First-principles data

| Crystal | Symmetry | Case | Functional | Remark | Result | lab value |
|---|---|---|---|---|---|---|
| BaIrPdIn2 | #67 | Pb substitutional on In (PbIn) (5-fold site), 1/12 substitution | SCAN+rVV10 | - | density of states within about 0.4 eV of the Fermi level 0.537 states/eV per atom | - |
| Ti2W2N3 | #139 | neutral W vacancy defect (VW), 35-site supercell | r²SCAN | - | density of states within about 0.4 eV of the Fermi level 0.383 states/eV per atom | - |
| Ti5In2N3 | R-3m | Tl substituting for In, 1 in 8 | LDA | - | density of states within about 0.4 eV of the Fermi level 0.536 states/eV per atom | - |
| Ca2HfTaN4 | #10 | - | MS-B86bl | - | density of states within about 0.4 eV of the Fermi level 0.198 states/eV per atom | - |
| CeNiSb2 | #129 | neutral Ce vacancy defect (VCe), 32-site supercell | HSE06 | - | density of states within about 0.4 eV of the Fermi level 0.736 states/eV per atom | - |
| Zr3AlC2 MAX phase | - | Y substitutional on Zr (YZr) (6-fold site), 1/18 substitution | LDA | - | density of states within about 0.4 eV of the Fermi level 0.344 states/eV per atom | - |
| L12 Ni3Fe | - | - | GGA-PBEsol | - | density of states within about 0.4 eV of the Fermi level 0.869 states/eV per atom; spin polarisation near the Fermi level -59.85 %; largest spin moment on one atom 2.870 μB | ordered moment = 2.97 μB (for Fe, neutron diffraction) |
| Sr2PdCu4Sb3 | #21 | Ga substitutional on Sb (GaSb) (4-fold site), 1/9 substitution | LDA | - | density of states within about 0.4 eV of the Fermi level 0.306 states/eV per atom | - |
| SrAg3Ga2 | #2 | neutral antisite Ga on the Sr sublattice (GaSr), 24-site supercell | HSE06 | - | density of states within about 0.4 eV of the Fermi level 0.366 states/eV per atom | - |
| VFe2Pd4Pt2 | #12 | - | GGA-PBEsol | doubtful | density of states within about 0.4 eV of the Fermi level 0.766 states/eV per atom; spin polarisation near the Fermi level -37.94 %; largest spin moment on one atom 2.863 μB; energy of mixing from VFe2Pd6 and VFe2Pt6 in the Fmmm structure -7.928 meV/atom | - |
| Mg4RhGa | I4/mcm | neutral Rh vacancy, 24-atom cell | optB88-vdW | - | density of states within about 0.4 eV of the Fermi level 0.386 states/eV per atom | - |
| GaAl3PSb3 | #160 | neutral antisite P on the Al sublattice (PAl) (site 2 of 3), 32-site supercell | r²SCAN | - | density of states within about 0.4 eV of the Fermi level 0.100 states/eV per atom | - |
| Y3Ni2AuIn3 | #157 | neutral Ni vacancy defect (VNi), 27-site supercell | GGA-PBEsol | - | density of states within about 0.4 eV of the Fermi level 0.616 states/eV per atom | - |
| La3Pt9AlB2 | #164 | Sr substitutional on La (SrLa) (6-fold site), 1/6 substitution | BEEF-vdW | - | density of states within about 0.4 eV of the Fermi level 0.264 states/eV per atom | - |
| Y6ZnSe5 | #12 | neutral Y vacancy defect (VY) (site 1 of 2), 36-site supercell | HSE12s | - | density of states within about 0.4 eV of the Fermi level 0.315 states/eV per atom | - |
| V2Co2Zn | #127 | neutral antisite vanadium on the Zn sublattice, 30-site supercell | GGA-PBEsol | - | density of states within about 0.4 eV of the Fermi level 0.898 states/eV per atom; spin polarisation near the Fermi level 4.04 %; net spin moment of the cell 2.923 μB; largest spin moment on one atom 1.662 μB | - |
| Au5Ag | #38 | neutral Au vacancy defect (VAu) (site 3 of 5), 36-site supercell | r²SCAN | - | density of states within about 0.4 eV of the Fermi level 0.286 states/eV per atom | - |
| Ta8W | #139 | neutral Ta vacancy defect (VTa) (14-fold site), 27-site supercell | optPBE-vdW | - | density of states within about 0.4 eV of the Fermi level 1.220 states/eV per atom | - |
| Ca3Pt7Al2 | #12 | - | GGA-PBEsol | - | density of states within about 0.4 eV of the Fermi level 0.438 states/eV per atom | - |
| Nb3W5 | #229 | neutral antisite W on the Nb sublattice (WNb), 32-site supercell | r²SCAN | - | density of states within about 0.4 eV of the Fermi level 0.471 states/eV per atom | - |
| kagome metal potassium vanadium antimonide | - | Ga substitutional on Sb (Ga_Sb) (6-fold site), 1/15 substitution | vdW-DF-C09 | - | density of states within about 0.4 eV of the Fermi level 0.567 states/eV per atom | - |
| Sc6In2O | Fm-3m | Pb substituting for In, 1 in 8 | HISS | - | density of states within about 0.4 eV of the Fermi level 0.867 states/eV per atom | - |
| Sc5Si2Te | Fmmm | Se substituting for Te, 1 in 4 | GGA-PBEsol | - | density of states within about 0.4 eV of the Fermi level 1.256 states/eV per atom | - |
| YPd3Ga4 | #123 | Ag substitutional on Pd (AgPd) (8-fold site), Ag doping level: 16.7% | r2SCAN+SOC | - | density of states within about 0.4 eV of the Fermi level 0.440 states/eV per atom | - |
| Fe9Co2Pt | #123 | neutral antisite Pt on the Fe sublattice (PtFe) (next to 4 Co and 10 Fe), 24-site supercell | HSEsol | - | density of states within about 0.4 eV of the Fermi level 0.318 states/eV per atom; spin polarisation near the Fermi level -32.10 %; net spin moment of the cell 59.28 μB; largest spin moment on one atom 3.213 μB | - |
| Hf4Zr4CN7 | Cm | - | GGA-PBEsol | - | density of states within about 0.4 eV of the Fermi level 0.292 states/eV per atom | - |
| LiCu3MnSe4 | #215 | neutral Li vacancy defect (VLi), 36-site supercell | r²SCAN | - | density of states within about 0.4 eV of the Fermi level 0.514 states/eV per atom; spin polarisation near the Fermi level 59.70 %; net spin moment of the cell 11.01 μB; largest spin moment on one atom 3.645 μB | - |
| Ru4Zn2GaGe | #123 | Al substitutional on Ge (AlGe), 1/4 substitution | MS-B86bl | - | density of states within about 0.4 eV of the Fermi level 1.013 states/eV per atom | - |
| Ti3Ta4SiC4 | #156 | Nb substitutional on Ta (NbTa) (site 1 of 4), 1/16 substitution | r2SCAN+SOC | - | density of states within about 0.4 eV of the Fermi level 0.456 states/eV per atom | - |
| Mg3Pd5AuZn3 | #44 | - | GGA-PBEsol | - | density of states within about 0.4 eV of the Fermi level 0.263 states/eV per atom; shear modulus (Hill average) 56.33 GPa; Young's modulus (Hill average) 147.9 GPa; highest zone-centre vibration of the computed cell 291.3 cm⁻¹; Poisson's ratio (Hill average) 0.313; longitudinal speed of sound in a polycrystal 4.699 km/s | - |
| TiAl3-type VPt3 | - | Fe substitutional on vanadium (Fe_V), 1/9 substitution | r²SCAN | - | density of states within about 0.4 eV of the Fermi level 0.879 states/eV per atom; spin polarisation near the Fermi level 32.02 %; net spin moment of the cell 11.97 μB; largest spin moment on one atom 3.550 μB | - |
| Mg2Sc2Au2AgZn | #115 | - | rev-vdW-DF2 | - | density of states within about 0.4 eV of the Fermi level 0.527 states/eV per atom | - |